Computed values

LDA predicts that KBiS2 (P-3m1, #164) has a formation energy from the elements of -0.89 eV/atom.

HSE06 predicts that ordered Si0.5Ge0.1Sn0.4 (R3m, #160) has a formation energy from the elements of 0.12 eV/atom.

MACE-MPA-0 (machine-learned potential) predicts that NbNiGe (I4/mmm, #139) has a formation energy from the elements of -0.47 eV/atom.

r2SCAN+SOC predicts that Ta6CN5 (P-6m2, #187) has a formation energy from the elements of -1.17 eV/atom.

PET-OMat-S (machine-learned potential) predicts that Ba2CaTe3 (P-3m1) has a formation energy from the elements of -1.73 eV/atom.

LDA predicts that LiBa2SbO (P4/mmm) (remark: doubtful: it includes the strain energy of another functional's geometry) has a formation energy from the elements of -1.64 eV/atom.

optB88-vdW predicts that Nb5Pt3 (Cmmm, #65) has a formation energy from the elements of -0.46 eV/atom.

PBEsol predicts that Hf3NbC4 (P4/mmm, #123) has a formation energy from the elements of -0.92 eV/atom.

SCAN predicts that Hg2Pb2Te3Se (Fmm2, #42) (remark: doubtful: it includes the strain energy of another functional's geometry) has a formation energy from the elements of -0.15 eV/atom.

LDA predicts that CsRb2BiF6 (R3, #146) (remark: doubtful: it includes the strain energy of another functional's geometry) has a formation energy from the elements of -2.82 eV/atom.

LDA gives ZnCd4S2Se3 (R3m, #160) a formation energy from the elements of -0.59 eV/atom.

PET-OMat-S+D3(BJ) (machine-learned potential) gives In2S3 (R-3c, #167) a formation energy from the elements of -0.67 eV/atom. As measured, In2S3 (I41/amd) has a formation enthalpy of -360 kJ/mol, or -0.74 eV/atom (298 K, thermochemical tables).